[DFT (PBE)] InGa₂Al₃N₆ [P3m1, #156], (10-10) biaxial strain, ε_∥ = -2.4%, ε_⊥ = 0 (remark: without LO-TO splitting): maximum zone-center phonon frequency (no LO-TO splitting) = 845 cm^-1
[DFT (r2SCAN)] rubidium hydride [Fm-3m, #225], cell parameters taken from KH (remark: without LO-TO splitting): maximum zone-center phonon frequency (no LO-TO splitting) = 590 cm^-1
[DFT (PBE)] InGaPSb [R3m, #160] (remark: without LO-TO splitting): maximum zone-center phonon frequency (no LO-TO splitting) = 315 cm^-1
[DFT (LDA)] hexagonal close-packed aluminum, [1-100], [11-20] shear strain component = +3% (remark: without LO-TO splitting): maximum zone-center phonon frequency (no LO-TO splitting) = 313 cm^-1
[PET-OMat-S (machine-learned potential)] DyZn [Pm-3m] (remark: without LO-TO splitting): maximum zone-center phonon frequency (no LO-TO splitting) = 124 cm^-1
[DFT (PBE)] ZrPtSi [Pnma, #62], [001], [010] shear strain component = +1.8% (remark: without LO-TO splitting): maximum zone-center phonon frequency (no LO-TO splitting) = 371 cm^-1
[GFN1-xTB (tight binding)] InGa₂As₃ [I-4m2, #119] (remark: without LO-TO splitting): maximum zone-center phonon frequency (no LO-TO splitting) = 237 cm^-1
[GFN1-xTB (tight binding)] AlGa₂P₂As [Imm2, #44] (remark: without LO-TO splitting): maximum zone-center phonon frequency (no LO-TO splitting) = 388 cm^-1
[DFT (LDA)] Mg2STe [P3m1] (remark: without LO-TO splitting): maximum zone-center phonon frequency (no LO-TO splitting) = 353 cm^-1
[PET-OMat-S+D3(BJ) (machine-learned potential)] SnWO₅ [C2, #5] (remark: without LO-TO splitting): maximum zone-center phonon frequency (no LO-TO splitting) = 892 cm^-1
[vdW-DF-C09] CsKCdSe₂ [P-4m2, #115] (remark: without LO-TO splitting): maximum zone-center phonon frequency (no LO-TO splitting) = 151 cm^-1
[SevenNet-0 (machine-learned potential)] KScHf2O6 [Amm2] (remark: without LO-TO splitting): maximum zone-center phonon frequency (no LO-TO splitting) = 787 cm^-1
[PET-OMAD-S (machine-learned potential)] Ga₂Al₅ [C2/m, #12] (remark: without LO-TO splitting): maximum zone-center phonon frequency (no LO-TO splitting) = 301 cm^-1
[PBEsol+D3] zinc-blende cadmium telluride [F-43m, #216], biaxially strained by -0.75% in the (001) plane (remark: without LO-TO splitting): maximum zone-center phonon frequency (no LO-TO splitting) = 152 cm^-1; vs observed: unstrained CdTe (F-43m): highest zone-centre phonon 141 cm⁻¹ (Raman scattering)
[DFT (LDA)] tetragonal perovskite RbTaO3 [P4mm] (remark: without LO-TO splitting): maximum zone-center phonon frequency (no LO-TO splitting) = 515 cm^-1
[DFT (r2SCAN)] Ta₂SiGe [Pmm2, #25], uniaxial strain ε = +1.5% along [010] (remark: without LO-TO splitting): maximum zone-center phonon frequency (no LO-TO splitting) = 363 cm^-1
[Stillinger-Weber (force field)] alpha-gallium nitride, [1-100], [0001] shear strain component = +4.5% (remark: without LO-TO splitting): maximum zone-center phonon frequency (no LO-TO splitting) = 868 cm^-1; vs observed: unstrained GaN (P63mc): highest zone-centre phonon 692 cm⁻¹ (300 K, inelastic x-ray scattering)
[DFT (r2SCAN)] niobium monohydride [I4/mmm, #139], biaxially strained by -0.75% in the (001) plane (remark: without LO-TO splitting): maximum zone-center phonon frequency (no LO-TO splitting) = 1630 cm^-1
[DFT (PBEsol)] WZ indium phosphide, biaxially strained by +2% in the (0001) plane (remark: without LO-TO splitting): maximum zone-center phonon frequency (no LO-TO splitting) = 322 cm^-1; vs observed: unstrained InP (zinc blende (B3), F-43m): highest zone-centre phonon 306.9 cm⁻¹ (confocal micro-Raman)
[MACE-MPA-0 (machine-learned potential)] TaRuO₄ [P2₁/c, #14] (remark: without LO-TO splitting): maximum zone-center phonon frequency (no LO-TO splitting) = 693 cm^-1
[MEAM (force field)] wurtzite aluminum nitride, (11-20) biaxial strain, ε_∥ = +2.4%, ε_⊥ = 0 (remark: without LO-TO splitting): maximum zone-center phonon frequency (no LO-TO splitting) = 733 cm^-1; vs observed: AlN (F-43m): highest zone-centre phonon 646 cm⁻¹ (film, infrared spectroscopic ellipsometry)
[DFT (PBE)] cubic strontium stannate [Pm-3m, #221], uniaxial strain ε = +1% along [001] (remark: without LO-TO splitting): maximum zone-center phonon frequency (no LO-TO splitting) = 658 cm^-1
[PET-OMAD-S (machine-learned potential)] Pt₂NI [P-4m2, #115] (remark: doubtful: it relaxed to a cell whose proportions differ from the given one's by over 8%; without LO-TO splitting): maximum zone-center phonon frequency (no LO-TO splitting) = 629 cm^-1
[DFT (PBE)] wurtzite boron nitride, biaxially strained by +0.75% in the (0001) plane (remark: without LO-TO splitting): maximum zone-center phonon frequency (no LO-TO splitting) = 1102 cm^-1; vs observed: unstrained BN (hexagonal, AA' stacking, P63/mmc): highest zone-centre phonon 1367 cm⁻¹ (infrared spectroscopy)
[PBE+D3(BJ)] Mo2SSe2Te [P3m1], +6.75% shear strain between [11-20] and [0001] (remark: without LO-TO splitting): maximum zone-center phonon frequency (no LO-TO splitting) = 426 cm^-1
[SevenNet-0 (machine-learned potential)] Sr₂ZrGeS₆ [P-3m1, #164] (remark: without LO-TO splitting): maximum zone-center phonon frequency (no LO-TO splitting) = 365 cm^-1
[MACE-MPA-0 (machine-learned potential)] manganese metagermanate [R3c, #161] (remark: without LO-TO splitting): maximum zone-center phonon frequency (no LO-TO splitting) = 640 cm^-1
[PET-OMat-S (machine-learned potential)] lanthanum lutetium oxide [P3m1, #156], uniaxial strain ε = +0.75% along [11-20] (remark: without LO-TO splitting): maximum zone-center phonon frequency (no LO-TO splitting) = 515 cm^-1
[SevenNet-0 (machine-learned potential)] lithium bismuthate [R-3, #148] (remark: without LO-TO splitting): maximum zone-center phonon frequency (no LO-TO splitting) = 524 cm^-1
[PET-OMat-S (machine-learned potential)] Cs₂SnPbI₆ [P4/m, #83] (remark: without LO-TO splitting): maximum zone-center phonon frequency (no LO-TO splitting) = 107 cm^-1
[DFT (PBE)] A15 V₃As [Pm-3n, #223], biaxially strained by +1.5% in the (110) plane (remark: without LO-TO splitting): maximum zone-center phonon frequency (no LO-TO splitting) = 283 cm^-1
[optB88-vdW] rock-salt aluminum phosphide (remark: without LO-TO splitting): maximum zone-center phonon frequency (no LO-TO splitting) = 192 cm^-1; vs observed: AlP (F-43m): zone-centre TO phonon 54.6 meV, or 440 cm⁻¹ (300 K)